DFT results

Q: What does DFT-r2SCAN give for Kurrol's salt (sodium metaphosphate) (P21/c)?
A: The volume is 12.9 Å³ per atom.
As measured, it has a volume of 13.00 Å³/atom (diffraction).